Compound	Space group	Case	Functional	Remark	Result	measured
Ni8Ga2Sb	-	(001) film, about 11 Å thick (on the ordered crystal's own axes)	r2SCAN meta-GGA	-	work function φ 4.55 eV	-
ThCd2	P6/mmm	(11-20) surface, 10.0 Å film	BEEF-vdW	doubtful	D(E) averaged from about 0.2 eV below to about 0.2 eV above E_F 0.978 states/eV per atom	-
Pd7InSb2As2	C2/m	P substituting for As, 1 in 8	r2SCAN meta-GGA	-	substitutional energy -0.23 eV	-
tetragonal NiRu4Zr5(110) slab	P4/mmm, tetragonal	film thickness 6.8 Å	MACE-MPA-0 (machine-learned potential)	-	surface formation energy 1.80 J m⁻²	-
monoclinic Ga2SeTe2	Cm, monoclinic	-	HSE06 hybrid DFT	-	calculated band gap 1.98 eV	Ga2SeTe2 (defect zincblende, vacancies without long-range order, F-43m): band gap = 1.27 eV (optical transmission and reflectance)
monoclinic HfCu2Ba2S5	C2/m, monoclinic	-	r2SCAN meta-GGA	-	ΔH_f -1.68 eV atom⁻¹	-
Ca2NCl	P63/mmc	neutral N vacancy, 32-atom cell, from the pure elements	r2SCAN meta-GGA	-	formation energy 4.48 eV	-
monoclinic Eu2CN2Cl2(100) slab	C2/m, monoclinic	film thickness 9.4 Å	PBEsol+SOC	-	surface formation energy 0.75 J m⁻²	-
trigonal Zn5HgS6	P3m1, trigonal	neutral Zn vacancy defect (site 3 of 5), 36-atom supercell, referenced to the pure elements	MS1	doubtful: it includes the strain energy of another functional's geometry	formation energy 4.11 eV	-
trigonal ordered MoVS3.5Te0.5	P3m1, trigonal	neutral Mo vacancy defect (6-fold site), 36-atom simulation cell	SOGGA	-	D(E) averaged from about 0.4 eV below to about 0.4 eV above E_F 0.502 states/eV per atom; spin polarisation of the electronic states near the Fermi level -11.57 %; total magnetic moment per cell 4.361 μ_B; largest on-site spin moment 0.737 μ_B	-
orthorhombic Ga2Zn5La	Immm, orthorhombic	Sn-on-Ga substitution, on 1 of 8 sublattice sites	DFT (PBEsol)	-	D(E) averaged from about 0.4 eV below to about 0.4 eV above E_F 0.268 states/eV per atom	-
monoclinic Pd5Se(100) slab	C2/m, monoclinic	film thickness 3.8 Å	HSE06 hybrid DFT	doubtful: it includes the strain energy of another functional's geometry	surface formation energy 1.39 J m⁻²	-
orthorhombic CoTi3(100) slab	Imm2, orthorhombic	film thickness 4.3 Å	r2SCAN meta-GGA	doubtful	work function φ 3.52 eV	-
hexagonal AlCrTaC	P-6m2, hexagonal	neutral Al interstitial, 32-atom simulation cell	DFT (PBEsol)	-	maximum host-atom displacement 0.852 Å	-
monoclinic Zn2IrMg2(100) slab	C2/c, monoclinic	film thickness 9.1 Å	HSE06 hybrid DFT	-	work function φ 2.59 eV	-
RuIrCuAl	P4mm	(110) surface, 10.1 Å film	vdW-DF-cx	doubtful: it includes the strain energy of another functional's geometry	surface formation energy 2.43 J m⁻²	-
Cd3ZnS3Se	Cm	(010) surface, 10.2 Å film	HISS	-	electron affinity (EA) 3.75 eV	-
LaYSbO2	I4mm	(100) surface, 5.9 Å film	HSE06 hybrid DFT	-	work function φ 3.03 eV	-
In4Se3S	Pm	-	HSE06+D3	-	a 8.818 Å; unit-cell edge length b 3.989 Å; c lattice constant 13.82 Å; mass density 5.153 g/cm^3; mean NN distance 2.600 Å; conventional-cell β 105.0 degrees	-
orthorhombic Cd3PbSSe3	Pmm2, orthorhombic	neutral Pb antisite on the S site, 32-atom simulation cell	r2SCAN meta-GGA	-	mean outward NN displacement Δr around the defect 0.179 Å; maximum host-atom displacement 1.346 Å	-
CuInSnTe3Se	P1	-	PET-MAD-S 1.6+D3(BJ) (machine-learned potential)	-	alloy formation enthalpy from the I-4 parent compounds CuInSnTe4 and CuInSnSe4 6.389 meV atom⁻¹	-
tetragonal Au2IrMg3(110) slab	P4/mmm, tetragonal	film thickness 11.0 Å	optB86b-vdW	-	D(E) averaged from about 0.2 eV below to about 0.2 eV above E_F 0.416 states/eV per atom	-
Pd3Ge	I4/mcm	Li substituting for Pd (13-fold site), 1 in 24	PET-OMat-S (machine-learned potential)	-	substitutional energy -0.36 eV	-
orthorhombic CuCs3FrBr3	Amm2, orthorhombic	-	HSE06 hybrid DFT	-	direction-averaged hole mass m_h (harmonic mean) 2.063 m₀; alloy formation enthalpy from the Cmmm parent compounds Fr4CuBr3 and Cs4CuBr3 -0.167 meV atom⁻¹	-